First-principles data

| crystal | space group | system | method | remark | result | lab value |
|---|---|---|---|---|---|---|
| cubic Mo12Co3Ir | #202 | - | r²SCAN | - | a-axis length 9.809 Å; mass density 10.70 g/cm³; average nearest-neighbor distance ⟨dNN⟩ 2.516 Å | - |
| orthorhombic Cs2AuBi | #63 | (100) plane strained biaxially by +1.5% | GAM | - | electron band mass 0.19 m0 | - |
| trigonal HgB2C8N8 | #164 | in the ZnB2C8N8 lattice | HSE06+D3(BJ) | - | calculated band gap 6.10 eV | - |
| tetragonal Ti2Ag3 | #139 | - | DFT-LDA | - | density of states N(E) averaged over approximately EF ± 0.2 eV 1.227 states/eV per atom; electron spin polarization in an energy window around EF -2.09 %; highest spin moment of any atom 0.332 μ_B | - |
| MgRh4CoGa2 | P4/mmm | - | r²SCAN | doubtful: the run may have ended in a false, metastable or unconverged electronic or spin state | total magnetic moment per atom 0.41 Bohr magnetons per atom | - |
| tetragonal MgCdRh8Zn4Si2 | #139 | - | r2SCAN+D3(BJ)-ATM+SOC | - | density of states N(E) averaged over approximately EF ± 0.4 eV 0.312 states/eV per atom | - |
| orthorhombic CBrN | #59 | (010) in-plane biaxial strain of +1.6%, no out-of-plane cell relaxation | HSE06+D3 | - | calculated band gap 6.48 eV | - |
| tetragonal BaCu2GeS4 | #121 | - | MACE-MPA-0 (machine-learned potential) | - | atomic volume 22.1 Å3/atom | BaCu2GeS4 (P31): volume = 21.65 Å³/atom (diffraction) |
| tetragonal YRuPO | #129 | - | r2SCAN+SOC | - | calculated band gap 0.00 eV | - |
| cubic perovskite BaMoO3 | Pm-3m | - | HSE12 | - | density of states N(E) averaged over approximately EF ± 0.2 eV 0.278 states/eV per atom; modulus of rigidity (Hill average) 109.1 GPa; E_VRH 278.7 GPa; C11 380.2 GPa; C12 122.8 GPa; C44 97.69 GPa | shear modulus = 94 GPa (cubic perovskite) |
| hexagonal Ti4MgSiC2 | #187 | - | HSE | - | compression modulus 134 GPa | - |
| rocksalt GaN | #225 | - | PET-MAD-S 1.6 (machine-learned potential) | - | modulus of rigidity (Hill average) 149.4 GPa; E_VRH 375.0 GPa; C11 367.5 GPa; C12 198.2 GPa; C44 218.6 GPa; polycrystalline Poisson's ratio ν (Hill average) 0.255 | GaN (P63mc): shear modulus = 123 GPa (isotropic average of measured elastic constants), Young's modulus = 290 GPa, Poisson's ratio = 0.23 (biaxial strain, survey of literature data, x-ray lattice strain) |
| rhombohedral CrWN2 | #160 | magnetic moments in a 120° spiral | GGA-PBEsol | - | calculated band gap 0.00 eV | - |
| tetragonal HfTiO4 | #113 | (001) in-plane biaxial strain of +1.6%, no out-of-plane cell relaxation | GGA-PBEsol | - | E(ε) − E(0) 7.424 meV atom⁻¹; average in-plane stress (tensile positive) 6.709 GPa | - |
| trigonal SnTiPtSe6 | #162 | - | rev-vdW-DF2 | - | density of states N(E) averaged over approximately EF ± 0.4 eV 0.338 states/eV per atom; energy per atom referenced to the P312 atomic arrangement -51.95 meV atom⁻¹ | - |
| cubic W | #227 | - | EAM (force field) | - | atomic volume 16.9 Å3/atom | W (Im-3m): volume = 15.85 Å³/atom (diffraction) |
| rhombohedral CoRh3Sb4S4 | #146 | - | r²SCAN | - | directionally averaged hole effective mass (harmonic mean) 0.439 m0 | - |
| Ta6NiPt | Pm-3 | - | HSE | - | ΔEf -0.28 eV per atom | - |
| tetragonal MnCo3Pt2Ni2 | #115 | - | HSE | - | calculated band gap 0.00 eV | - |
| orthorhombic Al2B3As3Sb2 | #44 | - | r²SCAN | - | density of states N(E) averaged over approximately EF ± 0.2 eV 0.051 states/eV per atom | - |
| cubic SrCa3O4 | #221 | - | PBEsol+D3 | - | ΔEf -3.17 eV per atom | - |
| monoclinic Zr5VC6 | #12 | - | r²SCAN | - | calculated band gap 0.00 eV | - |
| tetragonal Ti5Mo2 | #139 | - | OFR2 | - | calculated band gap 0.00 eV | - |
| monoclinic Na4Y2ScInTe8 | #12 | - | HSE | doubtful: it includes the strain energy of another functional's geometry | ΔEf -1.27 eV per atom | - |
| 4Hc-TaSe2 | - | - | r2SCAN+rVV10 | - | density of states N(E) averaged over approximately EF ± 0.4 eV 0.634 states/eV per atom | - |
| rhombohedral AgCu2Sn4 | #166 | - | PET-OMat-S (machine-learned potential) | - | atomic volume 22.1 Å3/atom | - |
| orthorhombic Cr3B4 | #71 | -0.8% [001] uniaxial strain | GGA-PBEsol | - | atomic volume 7.7 Å3/atom | unstrained Cr3B4 (Immm): volume = 8.20 Å³/atom (diffraction) |
| monoclinic Na2VS2F | #12 | sheared by +1.12% between the [010] and [100] axes | MACE-MPA-0 (machine-learned potential) | - | E(ε) − E(0) 0.182 meV atom⁻¹; τ_shear 0.323 GPa | - |
| orthorhombic CaYPt2Ga | #44 | - | GGA-PBEsol | - | density of states N(E) averaged over approximately EF ± 0.2 eV 0.646 states/eV per atom; modulus of rigidity (Hill average) 39.18 GPa; E_VRH 104.7 GPa; polycrystalline Poisson's ratio ν (Hill average) 0.336; longitudinal sound speed in the polycrystalline material 4.061 km/s; transverse wave speed cT in a polycrystalline solid 2.018 km/s | - |
| cubic CeGa | #221 | - | GGA-PBEsol | - | ⟨vF⟩ 0.991 10⁵ m/s; highest spin moment of any atom 0.450 μ_B | - |
| tetragonal TiWN | #129 | - | GGA-PBEsol | - | C33 502.8 GPa; C44 108.4 GPa; polycrystalline Poisson's ratio ν (Hill average) 0.303; longitudinal sound speed in the polycrystalline material 6.181 km/s; transverse wave speed cT in a polycrystalline solid 3.289 km/s; θD^el 481.4 K | - |
| cubic Ba2IrScO6 | #225 | - | DFT-LDA | - | calculated band gap 0.00 eV | - |